| Formula | Symmetry | Theory | Remark | Theoretical band gap [eV] | lab value |
|---|---|---|---|---|---|
| Rh2ZrS5 | C2/m | r2SCAN+rVV10 | - | 0.32 | - |
| Cs2TlMnCl6 | Fm-3m | r2SCAN+rVV10 | - | 0.00 | - |
| CrFe2NiB4 | #51 | r²SCAN | - | 0.00 | - |
| CuAu2TiSe4 | Pm | r2SCAN+rVV10 | - | 0.00 | - |
| LaPdSb3 | #57 | r2SCAN+rVV10 | - | 0.00 | - |
| KGd4H3Br8 | #25 | HSE | - | 1.06 | - |
| CsAu | I41/acd | r²SCAN | - | 1.29 | CsAu (CsCl type, Pm-3m): optical gap = 2.6 eV (298 K) |
| CsRbCu4F12 | P21 | r2SCAN+rVV10 | - | 0.43 | - |
| La4Cu4O9 | #25 | r2SCAN+U | - | 1.11 | - |
| PtBe2B2 | #41 | HSE | - | 1.67 | - |
| CsTl3In4Se6 | #12 | HSE06+D3 | - | 0.67 | - |
| Y4B3 | P-3m1 | r²SCAN | - | 0.00 | - |
| C2NF3 | #160 | GW (G0W0@r2SCAN) | - | 13.28 | - |
| Zr3O | #182 | r²SCAN | - | 0.00 | - |
| Nd2Cu4PdO8 | #123 | HSE | 4f levels left out | 0.42 | - |
| GeBN2Cl | #143 | r2SCAN+rVV10 | - | 2.34 | - |
| CsInCl3 | #225 | HSEsol | - | 2.18 | CsInCl3 (charge-ordered distorted double perovskite, I4/m): optical gap = 2.9 eV (300 K, optical absorbance in diamond anvil cell) |
| MgB7 | #74 | r²SCAN | - | 1.69 | band gap = 1.9 eV (single crystal, UV-vis spectroscopy) |
| AuZn2In | #59 | HSE | - | 0.00 | - |
| Li2FeF4 | #65 | r2SCAN+U | - | 3.35 | - |
| LiFeMoO4Cl | #11 | HSE | - | 2.94 | - |
| GdBiO3 | P21/m | HSE | - | 3.75 | GdBiO3 (fluorite-type cubic, Fm-3m): band gap = 2.25 eV (powder, UV-Vis diffuse reflectance) |
| tetragonal TlInSe2 | I4/mcm | HSE | - | 1.10 | band gap = 1.12 eV (thermal gap from electrical transport) |
| MgAl2Se4 | #6 | HSE | - | 2.13 | - |